With r2SCAN, we obtain for Rb2SrTc2O5F2 (I4/mmm, No. 139) a largest atomic moment of 1.41 μB, a magnetisation of 0.00 T and a lead of parallel spins over the best other order of -427 meV per magnetic atom.

Experimentally, CsFeO2 (Pbca) has an ordered moment of 3.9 μB (for Fe, neutron powder diffraction). With r2SCAN+U, we obtain for orthorhombic CsFeO2 a largest atomic moment of 3.67 μB, a magnetisation of 0.00 T and a lead of parallel spins over the best other order of -344 meV per magnetic atom.

With r2SCANh, we obtain for BeV4O9 (P4/n, No. 85) a largest atomic moment of 0.69 μB, a magnetisation of 0.00 T and a lead of parallel spins over the best other order of -37 meV per magnetic atom.

With PBEsol, we obtain for Y7Co5Ni12 (P-3m1, No. 164) (remark: the magnetic order is undecided) a largest atomic moment of 1.37 μB, a magnetisation of 0.00 T, a size of the spin polarisation at Fermi level of 0.00 % and a lead of parallel spins over the best other order of -1 meV per magnetic atom.

With r2SCAN+rVV10, we obtain for VNi3P3 (Pbca) (remark: the magnetic order is undecided) a largest atomic moment of 0.18 μB, a magnetisation of 0.00 T, a size of the spin polarisation at Fermi level of 0.00 % and a lead of parallel spins over the best other order of 0.0 meV per magnetic atom.

With r2SCAN+rVV10, we obtain for MnCoAsF (P21/c) (remark: the magnetic order is undecided) a largest atomic moment of 4.22 μB, a magnetisation of 0.00 T, a size of the spin polarisation at Fermi level of 0.00 % and a lead of parallel spins over the best other order of -32 meV per magnetic atom.

Calculations on Cs2MnInF6 (P4_2/mmc, No. 131) with r2SCAN yield a largest atomic moment of 4.07 μB, a magnetisation of 0.00 T and a lead of parallel spins over the best other order of -19 meV per magnetic atom.

Calculations on MgTiTe (P4/nmm, No. 129) with r2SCAN+rVV10 (remark: the magnetic order is undecided) yield a largest atomic moment of 0.35 μB, a magnetisation of 0.00 T, a size of the spin polarisation at Fermi level of 0.00 % and a lead of parallel spins over the best other order of -2 meV per magnetic atom.

With r2SCAN, we obtain for Mn3MoN4 (C2/m, No. 12) a largest atomic moment of 3.89 μB, a magnetisation of 0.00 T, a size of the spin polarisation at Fermi level of 0.00 % and a lead of parallel spins over the best other order of -168 meV per magnetic atom.

With r2SCAN, we obtain for Cr2V2O2(BO4)(PO4) (C2) a largest atomic moment of 2.26 μB and a magnetisation of 0.00 T.

Calculations on Li8LuScTi4Te13 (P3m1, No. 156) with r2SCAN (remark: the magnetic order is undecided) yield a largest atomic moment of 1.02 μB, a magnetisation of 0.04 T and a size of the spin polarisation at Fermi level of 47 %.

With r2SCAN, we obtain for NbCoB (Pmma, No. 51) (remark: the magnetic order is undecided) a largest atomic moment of 1.31 μB, a magnetisation of 0.00 T, a size of the spin polarisation at Fermi level of 0.00 % and a lead of parallel spins over the best other order of -1 meV per magnetic atom.